Calculated properties

Q: What does LAK give for wurtzite HgTe?
A: The calculated energy band gap is 0.00 eV.
Experimentally, HgTe (zincblende, F-43m) has a band gap of 0.0 eV (298 K, zero-gap, direct).

Q: What does DFT-PBEsol give for BaCdAsF (P4/nmm, tetragonal) (remark: doubtful)?
A: The relative permittivity ε$_r$ (electronic contribution, averaged over directions) is 8.546 and the n$_∞$ (orientational average) is 2.923.

Task: estimate the rev-vdW-DF2 result for 2H-MoTe$_2$ (P6$_3$/mmc, hexagonal) (-0.75% biaxial strain parallel to (0001)) (remark: doubtful).
Answer: m$_h$* (harmonic average over directions) 0.745 m0

Task: estimate the DFT-r2SCAN result for Pb$_3$HfTi$_2$O$_9$ (Cm, monoclinic).
Answer: m$_h$* (harmonic average over directions) 0.577 m0, Hill-averaged shear modulus G$_H$ 43.82 GPa, E$_{VRH}$ 114.5 GPa, Poisson's ratio (Hill) 0.306 and longitudinal wave speed c$_L$ in a polycrystal 4.252 km/s

Q: What does MACE-MPA-0 (machine-learned potential) give for Hf$_3$Nb$_3$C$_4$ (P3m1, trigonal)?
A: The mean atomic volume is 14.2 Å3/atom.

Task: estimate the DFT-PBEsol result for Ge$_2$N$_2$O (Cmc2$_1$, orthorhombic) (-0.8% biaxial strain parallel to (001)).
Answer: strain-induced change in total energy 1.265 meV per atom and avg. in-plane stress (+ = tension) -1.571 GPa

Task: estimate the DFT (LDA) result for GaAlP$_2$ (R3m, rhombohedral) ((11-20) in-plane biaxial strain of -2.25%, no out-of-plane cell relaxation).
Answer: strain-induced change in total energy 14.64 meV per atom and avg. in-plane stress (+ = tension) -5.365 GPa

Task: estimate the DFT-r2SCAN result for Ba3Mn2MoO9 (P63/mmc).
Answer: largest atomic spin magnetic moment 3.800 μ_B

Q: What does DFT-PBEsol give for ScBiAl$_2$O$_6$ (R3, rhombohedral) (with the lattice vectors of ScBiFe$_2$O$_6$)?
A: The calculated energy band gap is 3.21 eV.

Q: What does PBE+D3(BJ) give for WMo2ReS8 (P3m1) (-1% biaxial strain in the (0001) plane)?
A: The out-of-plane strain normal to (0001) is 0.559 %.

Task: estimate the MACE-MPA-0 (machine-learned potential) result for RuNiGeSi (Pm, monoclinic) (-1% biaxial strain parallel to (001)).
Answer: mean atomic volume 13.6 Å3/atom

Task: estimate the PBE+D3(BJ) result for MnBi$_2$Se$_2$Te$_2$ (R3m, rhombohedral) (-1% biaxial strain parallel to (0001)).
Answer: magnetic moment 0.71 μB/atom

Task: estimate the DFT-PBE result for Co$_3$Te$_4$ (Fd-3m, cubic) (+1% biaxial strain parallel to (001)).
Answer: mean atomic volume 21.2 Å3/atom

Q: What does SevenNet-l3i5 (machine-learned potential) give for Mg$_2$SnGeO$_6$ (R3, rhombohedral)?
A: The ΔE$_f$ is -2.09 eV/atom.

Q: What does DFT (LDA) give for FeCoNi$_2$B$_2$ (Fmm2, orthorhombic) (sheared by +2.25% between the [100] and [010] axes)?
A: The magnetic moment is 0.57 μB/atom.

Q: What does DFT-PBE give for Au (Im-3m, cubic)?
A: The mean density of states in a window of roughly ±0.2 eV centred on E$_F$ is 0.294 states/eV per atom, the mean Fermi speed is 13.69 10⁵ m/s, the C$_{11}$ is 134.1 GPa, the C$_{12}$ is 143.8 GPa and the C$_{44}$ is 55.90 GPa.

Task: estimate the revPBE+U result for SrTiO$_3$ (P4mm, tetragonal).
Answer: mean atomic volume 12.6 Å3/atom
When SrTiO3 (Pm-3m) is measured, the volume is 11.91 Å³/atom (diffraction).

Task: estimate the WC result for CdPbSe2 (R-3m) (remark: doubtful: the gap is so narrow that the bands may be inverted).
Answer: m$_e$* 0.19 m0

Task: estimate the AM05 result for Y$_3$TaO$_7$ (Cmcm, orthorhombic) (remark: doubtful: it includes the strain energy of another functional's geometry).
Answer: ΔE$_f$ -3.50 eV/atom

Q: What does SevenNet-l3i5 (machine-learned potential) give for Mo3C2Si (P63/mmc)?
A: The C$_{44}$ is 77.14 GPa.

Q: What does DFT (LDA) give for TaNbN2 (Imm2) (+1.5% biaxial strain in the (001) plane)?
A: The calculated minimum direct energy gap is 0.479 eV.

Task: estimate the EAM (force field) result for WCu$_5$ (P6$_3$22, hexagonal) (sheared by +3.6% between the [1-100] and [11-20] axes).
Answer: strain-induced change in total energy -15.58 meV per atom and shearing stress (τ) -2.734 GPa

Task: estimate the SCAN result for a nanosheet of BiGe$_2$SbS$_5$ (with the lattice vectors of InGe$_2$SbS$_5$) (remark: doubtful).
Answer: CBM depth below vacuum 4.65 eV

Q: What does DFT-PBEsol give for monoclinic CoGe (C2/m, monoclinic) (-1.6% biaxial strain parallel to (001))?
A: The mean atomic volume is 12.6 Å3/atom.